Simulation summary

MnCdTe₂ in R3m, same cell size and shape as MnHgTe₂
functional: PBE
magnetic moment: 1.25 μB/atom

anatase (TiO₂)
functional: PET-MAD-S 1.6 (machine-learned potential)
volume: 11.3 Å³/atom
measured: volume 11.35 Å³/atom (298 K, diffraction)

wurtzite GeC, under an applied pressure of 4.5 GPa
functional: PBEsol
static dielectric constant: 10.8

Mn₃Al in I4/mmm
functional: PBEsol
density of states within about 0.2 eV of the Fermi level: 0.967 states/eV per atom
mean Fermi velocity: 2.590 10⁵ m/s
spin polarisation near the Fermi level: -47.51 %
largest spin moment on one atom: 2.389 μB